Calculated properties

r²SCAN+D3(BJ) run on monoclinic ordered SnS0.5Se1.5 [Pc], nanosheet, 1 layer finished: cleavage energy Ecl = 0.29 J/m2
HSE06@PBE run on MgZn2O3 [P31m] finished: calculated bandgap = 3.31 eV [experiment: MgZn2O3 (alloy, P63mc): band gap = 3.99 eV (film, optical transmission)]
r²SCAN run on In2Ga2AsN3 [Pm] (remark: doubtful: it includes the strain energy of another functional's geometry) finished: formation energy per atom = -0.11 eV atom⁻¹
HSE06 run on BiSbTeSe2, nanosheet (remark: doubtful) finished: E_vac − E_CBM = 5.05 eV